First-principles data

[r2SCAN] trigonal CIn2S (space group P3m1), point defect Ti_In (4-fold site), under +1% of biaxial strain in the (0001) plane (on the ordered crystal's own axes), 1 in 18 (remark: doubtful): net spin magnetisation per cell = 0.926 Bohr magnetons
[PBE+D3(BJ)] SrBi2O4 (space group C2/m), sheet, 2 layers: mean nearest-neighbor separation = 2.150 Å, height difference Δz between the highest and lowest atoms = 16.39 Å, average spacing between neighboring layers = 9.597 Å
[PBE] MgZn4S5 (space group R3m), (11-20) surface, 7.8 Å film: valence band maximum below the vacuum level = 6.21 eV
[rev-vdW-DF2] monoclinic Ge4SSe2Te (space group Pm): V/N = 25.1 Å³ per atom
[GW (G0W0 from PBE)] sulvanite Cu3S4V: calculated energy band gap = 2.10 eV [expt.: optical gap 1.3 eV (at an unstated temperature, by infrared absorption)]
[PBE+D3(BJ)] orthorhombic Mo3S8W (space group Pmm2), point defect Re_Mo (site 3 of 3), 1 in 6: energy of substitution = 1.89 eV
[PBEsol0] Al3GaO6 (space group R3), Sn substituting for Al (site 2 of 3), 16.7% Sn (remark: doubtful: the moment doesn't fit the electron count, so bands are partly filled on this k-mesh): calculated largest energy gap near the Fermi level = 2.895 eV, calculated ε(lowest unoccupied) − ε(highest occupied) = 0.000 eV, net spin magnetisation per cell = 0.778 Bohr magnetons, largest local magnetic moment (spin contribution) = 0.307 Bohr magnetons [expt.: Al3GaO6 (alloy, R-3c): band gap 7.88 eV (film, XPS energy-loss onset)]
[PBEsol] trigonal Ni5Pt3Si4 (space group P3m1), point defect Bi_Si (next to 8 Ni and 3 Pt), 25% Bi: N(E) within ~0.4 eV of EF = 0.450 states/eV per atom
[r²SCAN+D3(BJ)] In2GaSe3 (space group P1), Ge substituting for Ga (site 2 of 2), 1 in 6: a-axis lattice constant = 6.816 Å, unit-cell parameter b = 6.824 Å, cell parameter along the c axis = 8.647 Å, average bond length at the dopant site (4 nearest neighbors) = 2.582 Å, volume change per atom = 0.324 %
[revPBE] BaGeScSi, (010)-oriented film, about 8 Å thick (on the ordered crystal's own axes), with Sn for the outermost Ge: calculated energy band gap = 0.00 eV
[PBEsol] rock-salt BaS, neutral point defect Va_S, 32-atom cell, S-rich: ΔEf = 4.36 eV
[PBEsol] tetragonal MgO2Zn (space group P4/mmm), (110) slab, 4.3 Å film: calculated energy band gap = 1.20 eV [expt.: MgO2Zn (alloy, P63mc): band gap 4.5 eV (film)]